Calculated properties

1. PbF₂ (Fm3̄m, cubic), (111) surface plane, thickness t = 13.6 Å: WC computed bandgap 4.20 eV [observed: bulk PbF2 (Fm-3m): band gap 5.84 eV (298 K, reflectance)]
2. CaPd₂P₂ (I4/mmm, tetragonal), (100) surface plane, thickness t = 4.1 Å: r2SCAN+rVV10 (remark: doubtful: it includes the strain energy of another functional's geometry) specific surface energy 1.19 J/m^2
3. Si (Cmcm, orthorhombic), neutral vacancy (V(Si)) (site 2 of 2), +1% biaxial (112̄0) strain, 32-atom supercell, elemental reference states: PBEsol formation enthalpy 3.01 eV
4. schiavinatoite (BNbO₄), (110) surface plane, thickness t = 8.9 Å: PBE computed minimum vertical band gap 2.659 eV
5. Hg₂Zn₃S₄Se (Imm2, orthorhombic), (010) surface plane, thickness t = 4.0 Å: PBEsol ionization potential 5.37 eV
6. hexagonal GeO₂, (0001) surface plane, thickness t = 7.5 Å: LDA specific surface energy 1.01 J/m^2
7. Cs12O2Br5Cl3 (R32): SevenNet-0 (machine-learned potential) speed of sound (shear waves, polycrystal) 1.139 km/s, θD from elastic constants 107.3 K
8. MgSn₄GeO₆ (Pmm2, orthorhombic), fluorine atom occupying an oxygen lattice site (F(O)) (next to 2 Mg), 1/12 substitution: r2SCAN+rVV10 unit cell dimension a 3.685 Å, unit-cell parameter b 11.16 Å, unit-cell parameter c 4.992 Å, doped-site bond distance d_avg, averaged over the 2 nearest neighbours 1.889 Å, ΔV_atom/V_atom 3.332 %
9. TaSiAs (P4/nmm, tetragonal), manganese atom occupying a tantalum lattice site (Mn(Ta)), 1/8 substitution: PBEsol electronic density of states near the Fermi level (within about 0.4 eV) 0.274 states/eV per atom, spin polarization near the Fermi level 4.82 %, M_tot per cell 2.179 μ_B, largest local spin magnetic moment μ_spin 2.108 μ_B
10. Bi2InSbTe6 (Cm), sheet, 1 layer: PBE+D3(BJ) formation energy -0.11 eV atom⁻¹
11. CaN2 (I4/mmm), neutral H interstitial, 24-atom cell, N-rich: r2SCAN+D3(BJ) (remark: doubtful: it includes the strain energy of another functional's geometry) formation enthalpy 0.77 eV
12. CsCl (Pm3̄m, cubic): HSE06@PBE computed bandgap 6.53 eV [observed: band gap 8.3 eV]
13. Zr3NbO8 (Pmm2): LDA unit cell dimension a 3.533 Å, unit-cell parameter b 7.057 Å, unit-cell parameter c 5.053 Å
14. W₂MoSi₆ (C2/m, monoclinic), (100) surface plane, thickness t = 11.8 Å: PBE workfunction 4.49 eV
15. WMoSe₄ (C2/m, monoclinic), two-dimensional (2D) nanosheet, thickness of 2 layers: r2SCAN+rVV10 mean NN distance 2.530 Å, vertical distance between the top and bottom atoms 9.917 Å, mean interlayer spacing ⟨d⟩ 6.588 Å
16. Al₂PSb (P3m1, trigonal), (112̄0) surface plane, thickness t = 4.1 Å: PBE ionization potential 5.60 eV
17. B2 ScAl (Pm3̄m, cubic), tantalum atom occupying a scandium lattice site (Ta(Sc)), 1/16 substitution: LDA (remark: doubtful: it includes the strain energy of another functional's geometry) energy of substitution 1.54 eV
18. CoNiSi4 (R-3m), (10-10) surface, 6.5 Å film: r2SCAN computed bandgap 0.00 eV
19. TiNbGe2 (Cmmm): PBEsol formation energy -0.42 eV atom⁻¹
20. In3Al2P5 (Cm), neutral Al vacancy (site 1 of 2), 30-atom cell: PBE (remark: doubtful: the moment doesn't fit the electron count, so bands are partly filled on this k-mesh) M_tot per cell 1.297 μ_B, largest local spin magnetic moment μ_spin 0.204 μ_B
21. TiSnO₄ (I4̄m2, tetragonal), (100) surface plane, thickness t = 5.8 Å: AM05 electron affinity (EA) 4.23 eV
22. HfZrBr8 (P2): PET-OMAD-S+D3(BJ) (machine-learned potential) Hill-averaged shear modulus GH 8.80 GPa, isotropic Young's modulus in the Voigt–Reuss–Hill (VRH) scheme 22.10 GPa, Γ-point frequency of the computational cell's topmost phonon branch 282.7 cm^-1
23. Al₂Cu, (110)-cut slab, ~12 Å thick, outermost Al replaced by Pt: revPBE computed bandgap 0.00 eV
24. PbSnTe₂ (Pmma, orthorhombic), indium atom occupying a lead lattice site (In(Pb)), with 12.5% indium: PBEsol electronic density of states near the Fermi level (within about 0.4 eV) 0.196 states/eV per atom
25. Fe2TeSO8F2 (C2), neutral O vacancy (site 3 of 4), 28-atom cell, from the pure elements: PBE (remark: doubtful: it includes the strain energy of another functional's geometry) formation enthalpy 1.97 eV
26. AlBNSb (P6̄m2, hexagonal): LDA (remark: doubtful) electronic density of states near the Fermi level (within about 0.4 eV) 0.098 states/eV per atom
27. MgCdZn₂S₄ (P3m1, trigonal), (112̄0) surface plane, thickness t = 9.8 Å: PBE computed bandgap 2.71 eV
28. ScAl2Ru3 (P-3m1): PBE computed bandgap 0.00 eV
29. 4H-SnS₂, two-dimensional (2D) nanosheet, thickness of 4 layers: PBE+D3(BJ) cleavage energy Ecl 0.34 J/m^2
30. CaF₂ (Fm3̄m, cubic), (111) surface plane, thickness t = 15.6 Å: HSE06 computed minimum vertical band gap 8.802 eV [observed: bulk CaF2 (fluorite, Fm-3m): smallest direct gap 11.7 eV (single crystal, Γ15-Γ1 interband transition, above exciton peak, reflection spectra)]
31. WMo₂S₄Se₂ (P3m1, trigonal), arsenic atom occupying a selenium lattice site (As(Se)) (next to 3 Mo), 1/8 substitution: rev-vdW-DF2 energy of substitution 1.41 eV
32. Sr₃Sc₂Cu₂O₅S₂ (I4/mmm, tetragonal), selenium atom occupying a sulfur lattice site (Se(S)), 1/4 substitution: PBEsol energy of substitution 0.21 eV